Calculated properties

crystal; symmetry; system; method; remark; result; experiment
Li6O2ClBr; P4/mmm; (001)-plane biaxial strain: -1%; TPSS; -; calculated band gap 4.75 eV; -
AgBr (silver bromide); -; two-dimensional (2D) nanosheet; PBEsol+D3(BJ); -; ionization potential 6.34 eV; -
Ga2TeSe; P-6m2; -1% strain applied along the [11-20] axis; PBE+D3(BJ); -; "lattice constant c 16.30 Å; density 5.305 g/cm³; mean distance to the nearest neighbour 2.508 Å; shortest distance from Se to its first shell of neighbours 2.517 Å; longest distance from Se to its first shell of neighbours 2.526 Å; mean transverse strain 0.223 %"; -
ZrHf4Se10; -; two-dimensional (2D) nanosheet; HSEsol; -; electron affinity 4.90 eV; -
NiRu; R-3m; (0001)-plane biaxial strain: +1%; WC; -; density of states within about 0.2 eV of the Fermi level 1.428 states/eV per atom; -
CdPbCs2Br6; Pmm2; -1.2% strain applied along the [010] axis; PET-OMAD-S (machine-learned potential); -; volume 36.8 Å³ per atom; -
Zn2SSe; P3m1; -; HSE06@PBE; -; calculated band gap 2.33 eV; -
L12 Pt3Mn; Pm-3m; -; TPSS; -; volume 14.9 Å³ per atom; volume 14.83 Å³/atom (diffraction)
NaSnS2; P4/mmm; -; DFT-PBEsol; -; volume 20.6 Å³ per atom; -
HfTiO4 (hafnium titanate); P-4m2; with the lattice vectors of HfZrO4; MACE-MPA-0 (machine-learned potential); without LO-TO splitting; highest zone-center phonon frequency 606 cm⁻¹; -
rorisite (CaFCl); P4/nmm; -; PET-OMat-S (machine-learned potential); -; volume 17.7 Å³ per atom; volume 17.23 Å³/atom (diffraction)
TiTaC2; R-3m; +2% uniaxial strain along [0001]; PET-OMat-S (machine-learned potential); -; "energy relative to the unstrained cell 4.951 meV/atom; uniaxial stress, positive in tension 7.575 GPa"; -